DFT results

compound & space group & system & theory & remark & result & expt. \\
\hline
half-Heusler LuNiSb & F-43m & at 8 GPa & PET-OMAD-S (machine-learned potential) & - & atomic volume 18.5 A^3/atom & LuNiSb (F-43m) at ambient pressure: volume = 20.04 Å³/atom (diffraction) \\
ordered In$_{2.5}$Ga$_{0.5}$S$_{4}$ & I$\bar{4}$ & at 6 GPa & LDA & - & atomic volume 18.8 A^3/atom & - \\
Ta2GaC MAX phase & P63/mmc & -1.2% uniaxial strain along [1-100] & PBEsol & without LO-TO splitting & highest-frequency Γ mode without LO–TO splitting 697 cm⁻¹ & - \\
GeSiO4 & Cmmm & at 4 GPa & HSEsol & - & calculated direct band gap 5.388 eV & - \\
Sr$_{2}$K$_{3}$TlO$_{4}$ & Cm & - & rVV10 & - & mean nearest-neighbour (NN) distance of thallium for a coordination number of 3 2.474 Å; mean nearest-neighbour (NN) distance of potassium for a coordination number of 3 2.607 Å & - \\
hexagonal Gd2O2S & P-3m1 & - & HISS & - & largest atomic spin magnetic moment 6.871 μB & ordered moment = 6.78 μB (powder, for Gd, 1.8 K, magnetisation plateau above 12 T) \\
Sr$_{2}$Ag$_{3}$In & Cm & - & PBEsol & - & atomic volume 25.5 A^3/atom & - \\
Ta$_{2}$Cu$_{3}$IrAl$_{2}$ & P4mm & lattice fixed to that of Ta$_{2}$Ru$_{3}$IrAl$_{2}$ & PBEsol & - & electronic DOS in a window of about ±0.2 eV centered on the Fermi energy 0.607 states/eV per atom & - \\